First-principles data

As measured, Au2O3 (Fdd2) has a = 10.52, b = 12.827, c = 3.838 Å (diffraction, on the paper's own axes). Calculations on Au2O3 (Fdd2) with GGA-PBE yield a c-axis lattice parameter of 4.047 angstrom.
With r²SCAN, we obtain for Br substituting for O in TiO2 (P6222) (16.7% Br) a c-axis lattice parameter of 6.547 angstrom, a mean dopant–neighbour distance over the 2 closest atoms of 2.539 angstrom and an atomic volume change ΔΩ/Ω$_{0}$ of 13.28 %.
With GGA-PBE, we obtain for antimony at the lead position (Sb$_{\mathrm{Pb}}$) (site 2 of 2) in SnCdPb$_{4}$Te$_{6}$ (P-3m1) (sublattice concentration 1/12) (remark: doubtful) a c-axis lattice parameter of 22.42 angstrom.
Calculations on cadmium at the indium position (Cd$_{\mathrm{In}}$) (next to 3 As and 1 P) in In$_{3}$P$_{2}$As (P3m1) (sublattice concentration 1/12) with GGA-PBE (remark: doubtful) yield a c-axis lattice parameter of 10.48 angstrom.
With GGA-PBE, we obtain for AlZr$_{2}$AsTe$_{2}$ (P-4m2) (remark: doubtful) a c-axis lattice parameter of 9.466 angstrom.
With GGA-PBE, we obtain for copper at the cadmium position (Cu$_{\mathrm{Cd}}$) (3-fold site) in Cd$_{2}$AsCl (P3m1) (ε$_{biaxial}$ = -1.2%, strain plane (0001) in the ordered-cell basis, Cu doping level 25%) (remark: doubtful) a c-axis lattice parameter of 7.149 angstrom and an atomic volume change ΔΩ/Ω$_{0}$ of -0.295 %.
Calculations on Cr substituting for Mo (site 3 of 3) in WMo3SeTe7 (P3m1) (1 in 12) with r2SCAN+rVV10 (remark: doubtful) yield a c-axis lattice parameter of 28.12 angstrom.
Calculations on sulfur at the chlorine position (S$_{\mathrm{Cl}}$) in LiCl (R-3m) (12.5% S-doped, under +1% (111) epitaxial strain) with GGA-PBEsol (remark: doubtful) yield a c-axis lattice parameter of 8.649 angstrom and an atomic volume change ΔΩ/Ω$_{0}$ of -0.888 %.
Calculations on Bi substituting for Te in Ga2TeSe (P-6m2) (1 in 8) with PBE+D3(BJ) (remark: doubtful) yield a c-axis lattice parameter of 16.51 angstrom.
Calculations on cadmium at the gallium position (Cd$_{\mathrm{Ga}}$) in 2H-GaS (-2.25% biaxial strain in the (0001) plane, 1/16 doping) with PBE+D3(BJ) (remark: doubtful) yield a c-axis lattice parameter of 15.47 angstrom.
With r²SCAN, we obtain for gallium at the magnesium position (Ga$_{\mathrm{Mg}}$) (7-fold site) in α-Mg$_{3}$Sb$_{2}$ (sublattice concentration 1/27) (remark: doubtful) a c-axis lattice parameter of 7.217 angstrom.
Calculations on Bi substituting for Sb (next to 6 Te) in GeSb2STe3 (R3m) (1 in 8) with rev-vdW-DF2 (remark: doubtful) yield a c-axis lattice parameter of 39.92 angstrom.
Calculations on Mn substituting for Li (site 2 of 3) in Li6O2ClBr (P4/mmm) (1 in 18) with r²SCAN yield a c-axis lattice parameter of 7.810 angstrom, a mean dopant–neighbour distance over the 2 closest atoms of 1.922 angstrom and an atomic volume change ΔΩ/Ω$_{0}$ of 3.750 %.
Calculations on Pt$_{2}$KSe$_{3}$ (R-3m) with GGA-PBEsol (remark: doubtful) yield a c-axis lattice parameter of 18.97 angstrom.
Calculations on Nb$_{2}$LiKO$_{6}$ (R3) with GGA-PBEsol (remark: doubtful) yield a c-axis lattice parameter of 13.95 angstrom.
With GGA-PBEsol, we obtain for carbon at the oxygen position (C$_{\mathrm{O}}$) in BiLa$_{2}$O$_{2}$ (I4/mmm) (25% C doping) a c-axis lattice parameter of 14.47 angstrom, a mean dopant–neighbour distance over the 4 closest atoms of 2.366 angstrom and an atomic volume change ΔΩ/Ω$_{0}$ of 8.515 %.